Calculated properties

At the PET-MAD-S 1.6 (machine-learned potential) level, MoTi₂NbB₄ [Amm2] (remark: without LO-TO splitting) shows a highest phonon wavenumber at q = 0 (without LO–TO splitting) of 673 1/cm. According to PET-MAD-S 1.6 (machine-learned potential), Al₂NP [P3m1] (remark: without LO-TO splitting) has a highest phonon wavenumber at q = 0 (without LO–TO splitting) of 766 1/cm. At the PBEsol level, Sr₂LiNTe [P4/mmm] (remark: without LO-TO splitting) shows a highest phonon wavenumber at q = 0 (without LO–TO splitting) of 358 1/cm. According to PBEsol, Al₃InP₃As [Amm2] (under 0.5 GPa) (remark: without LO-TO splitting) has a highest phonon wavenumber at q = 0 (without LO–TO splitting) of 417 1/cm. According to MACE-MPA-0 (machine-learned potential), AlSnF₅ [Immm] (remark: without LO-TO splitting) has a highest phonon wavenumber at q = 0 (without LO–TO splitting) of 565 1/cm. According to CHGNet 0.3.0 (machine-learned potential), RhNaF₆ [R3̄] (remark: without LO-TO splitting) has a highest phonon wavenumber at q = 0 (without LO–TO splitting) of 613 1/cm. At the r²SCAN level, TlSe-type GaInTe₂ (-2% equibiaxial strain in (110)) (remark: without LO-TO splitting) shows a highest phonon wavenumber at q = 0 (without LO–TO splitting) of 230 1/cm. According to PBEsol, PbCsO₆I [P312] (under 10 GPa) (remark: without LO-TO splitting) has a highest phonon wavenumber at q = 0 (without LO–TO splitting) of 694 1/cm. According to PET-MAD-S 1.6 (machine-learned potential), Cu₂AuSbS₄ [I4̄2m] (ε_[001] = -1%, uniaxial) (remark: without LO-TO splitting) has a highest phonon wavenumber at q = 0 (without LO–TO splitting) of 322 1/cm. According to PBEsol, Hf₃N [P6₃22] (remark: without LO-TO splitting) has a highest phonon wavenumber at q = 0 (without LO–TO splitting) of 538 1/cm. According to PBEsol, SrZnSn3 [I4mm] (remark: without LO-TO splitting) has a highest phonon wavenumber at q = 0 (without LO–TO splitting) of 181 1/cm. According to PBEsol, Ag₂BaSiSe₄ [I4̄2m] (+1.5% equibiaxial strain in (001)) (remark: without LO-TO splitting) has a highest phonon wavenumber at q = 0 (without LO–TO splitting) of 398 1/cm. According to PBEsol, In₄BP₅ [R3m] (remark: without LO-TO splitting) has a highest phonon wavenumber at q = 0 (without LO–TO splitting) of 709 1/cm. At the HSE06 level, HgRuMo [I4mm] (in the MoRuAu lattice) (remark: without LO-TO splitting) shows a highest phonon wavenumber at q = 0 (without LO–TO splitting) of 254 1/cm. At the MACE-MPA-0 (machine-learned potential) level, SrBaB₂Se₅ [P1] (remark: without LO-TO splitting) shows a highest phonon wavenumber at q = 0 (without LO–TO splitting) of 784 1/cm. According to r²SCAN+D3(BJ), titanium triselenide [P2₁/m] (remark: without LO-TO splitting) has a highest phonon wavenumber at q = 0 (without LO–TO splitting) of 339 1/cm. According to PBEsol, AlIn₄PAs₄ [Imm2] (ε_[100] = +3%, uniaxial) (remark: without LO-TO splitting) has a highest phonon wavenumber at q = 0 (without LO–TO splitting) of 335 1/cm. According to r²SCAN, wulfenite (lead molybdate) [I4₁/a] (under 12 GPa) (remark: without LO-TO splitting) has a highest phonon wavenumber at q = 0 (without LO–TO splitting) of 901 1/cm. In the lab, PbMoO4 (I41/a) at ambient pressure shows a highest zone-centre phonon of 866 cm⁻¹ (powder, Raman). At the HSE06 level, Ti₂NbSiC₄ [P3m1] (remark: without LO-TO splitting) shows a highest phonon wavenumber at q = 0 (without LO–TO splitting) of 773 1/cm. According to PET-OMAD-S (machine-learned potential), Ca2Zn2SiGe [P-6m2] (remark: without LO-TO splitting) has a highest phonon wavenumber at q = 0 (without LO–TO splitting) of 313 1/cm. According to PET-OMAD-S (machine-learned potential), Li2Ag2SeTe [P-6m2] (remark: without LO-TO splitting) has a highest phonon wavenumber at q = 0 (without LO–TO splitting) of 299 1/cm. At the PBEsol level, SrLaAg2Si2 [P-3m1] (on the lattice of SrLaAg2Ge2) (remark: doubtful: it relaxed to a cell whose proportions differ from the given one's by over 8%; without LO-TO splitting) shows a highest phonon wavenumber at q = 0 (without LO–TO splitting) of 241 1/cm. According to r²SCAN+D3(BJ), WSSe [R3m] (+0.5% equibiaxial strain in (0001)) (remark: without LO-TO splitting) has a highest phonon wavenumber at q = 0 (without LO–TO splitting) of 422 1/cm. When WSSe (Janus 2H-type monolayer, P3m1) is measured, the highest zone-centre phonon is 420 cm⁻¹ (monolayer, 298 K, Raman). According to r²SCAN, CaY3Pt4Zn2 [C2] (remark: without LO-TO splitting) has a highest phonon wavenumber at q = 0 (without LO–TO splitting) of 229 1/cm. At the r²SCAN level, Ga3AlN3Sb [Cm] (remark: without LO-TO splitting) shows a highest phonon wavenumber at q = 0 (without LO–TO splitting) of 604 1/cm. According to r²SCAN, Zn₃MgO₄ [P4̄3m] (remark: without LO-TO splitting) has a highest phonon wavenumber at q = 0 (without LO–TO splitting) of 548 1/cm. At the r²SCAN level, Zr₂ScN₃ [P3̄m1] (remark: without LO-TO splitting) shows a highest phonon wavenumber at q = 0 (without LO–TO splitting) of 540 1/cm. At the r²SCAN level, B2 cobalt aluminide [Pm3̄m] (remark: without LO-TO splitting) shows a highest phonon wavenumber at q = 0 (without LO–TO splitting) of 348 1/cm. According to MACE-MPA-0 (machine-learned potential), BiBaPO₆ [P312] (remark: without LO-TO splitting) has a highest phonon wavenumber at q = 0 (without LO–TO splitting) of 642 1/cm. According to r²SCAN, Ga₂In₂P₂SbAs [P2] (remark: without LO-TO splitting) has a highest phonon wavenumber at q = 0 (without LO–TO splitting) of 312 1/cm. According to PBEsol+D3, MgO2 [Cmcm] (remark: without LO-TO splitting) has a highest phonon wavenumber at q = 0 (without LO–TO splitting) of 878 1/cm. At the MACE-MPA-0 (machine-learned potential) level, AuGaTe2 [I-42d] (remark: without LO-TO splitting) shows a highest phonon wavenumber at q = 0 (without LO–TO splitting) of 181 1/cm.